Simulation summary

| formula | symmetry | case | theory | remark | result | experimental value |
|---|---|---|---|---|---|---|
| Ni3P | I-4 | - | r2SCAN+D3 | - | average volume per atom 10.5 Å3/atom | volume = 10.98 Å³/atom (diffraction) |
| CsCl-type ScIr | - | - | PBE | - | lattice constant a 3.229 Å | a = 3.205 Å (CsCl type) |
| CsSCN (cesium thiocyanate) | Pnma | - | r2SCAN+D4 | - | lattice constant a 7.986 Å; unit-cell parameter b 6.252 Å; c-axis length 8.382 Å | a = 7.978, b = 6.332, c = 8.332 Å (diffraction, on the paper's own axes) |
| RbCu2VS4 | Ama2 | - | vdW-DF-cx | - | lattice constant a 7.286 Å; unit-cell parameter b 18.074 Å; c-axis length 5.359 Å | a = 7.382, b = 18.187, c = 5.413 Å (293 K, diffraction, on the paper's own axes) |
| HoRh | Pm-3m | - | rev-vdW-DF2 | 4f moments left out | site-resolved spin magnetic moment of Rh 0.00 μ_B | - |
| CsAg5Te3 | P4_2/mnm | - | vdW-DF-cx | - | lattice constant a 14.500 Å; c-axis length 4.509 Å | a = 14.672, c = 4.601 Å (diffraction) |
| Na3Li(SO4)2·6H2O | R3c | - | PBE | - | isotropic shear modulus 14.5 GPa; tensile modulus (isotropic) 37.2 GPa; isotropic Poisson's ratio 0.284; c11 50.1 GPa; c12 20.2 GPa; c13 16.8 GPa | - |
| C14 Laves phase TaFe2 | - | - | r2SCAN0 | - | lattice constant a 4.950 Å; c-axis length 8.070 Å | a = 4.852, c = 7.896 Å (MgZn2 type (C14)) |
| PbAlO(BO3) | Pnma | - | optB86b-vdW | - | lattice constant a 6.836 Å; unit-cell parameter b 5.772 Å; c-axis length 8.210 Å | a = 6.921, b = 5.713, c = 8.021 Å (295 K, powder neutron diffraction, on the paper's own axes) |
| Ni2SiO4 | Fd-3m | - | HSEsol | - | calculated E_g (direct) 4.83 eV | - |
| YCo3B2 | P6/mmm | - | vdW-DF-cx | - | lattice constant a 4.952 Å; c-axis length 3.007 Å | a = 5.033 Å (298 K) |
| marcasite-type ruthenium diphosphide | - | r2SCAN-optimized structure | r2SCAN0 | - | calculated energy gap 1.80 eV | optical gap = 0.8 eV (298 K) |
| tetragonal Na3SbS4 | P-421c | - | PET-OMat, harmonic, on a structure that the potential relaxed and DFT didn't | without LO-TO splitting | ω_max(Γ) 380 cm^-1 | - |
| Sm2Mn3Sb4S12 | C2/m | - | rev-vdW-DF2 | in its own antiferromagnetic order; 4f moments left out | magnetic moment 0.00 μ_B/atom | - |
| La4Ni3O10 (La4310) | Cmce | - | AM05 | - | lattice constant a 5.362 Å; unit-cell parameter b 27.370 Å; c-axis length 5.436 Å | a = 5.413, b = 27.96, c = 5.462 Å (diffraction, on the paper's own axes) |
| h-holmium manganite | - | - | BEEF-vdW | 4f moments left out | magnetic moment 0.27 μ_B/atom | - |
| Eu2W3O12 (europium(III) tungstate) | C2/c | - | revPBE+D3 | D3 may have made this false | magnetic moment 0.71 μ_B/atom | - |
| manganese orthosilicate olivine | - | - | rVV10 | - | c33 78.0 GPa; c44 25.4 GPa; c66 31.3 GPa | - |
| C40 chromium disilicide | P6_222 | - | MACE-MPA-0 (a learned potential that was trained on PBE), at its own relaxed structure and not DFT's | - | average volume per atom 11.9 Å3/atom | volume = 12.02 Å³/atom (diffraction) |
| BeAlSiO4(OH) | P21/c | - | BLYP | - | lattice constant a 4.707 Å; unit-cell parameter b 14.598 Å; c-axis length 4.853 Å; unit-cell angle β 100.52 ° | c = 4.633 Å (euclase, monoclinic, single crystal, 300 K, P21/a setting, single-crystal XRD, on the paper's own axes) |
| SnP2S6 | R3 | - | PBE+D3 | - | average volume per atom 22.1 Å3/atom | - |
| CdCl2-type cobalt chloride | R-3m | - | r2SCAN+D4 | - | site-resolved spin magnetic moment of Co 2.60 μ_B | ordered moment = 3.1 μB (rhombohedral, for Co, neutron diffraction) |
| sphene (calcium titanium silicate) | C2/c | - | vdW-DF-cx | - | calculated E_g (direct) 3.16 eV | - |
| LiF (lithium fluoride) | Fm-3m | - | optB88-vdW | - | lattice constant a 4.025 Å | a = 4.02 Å |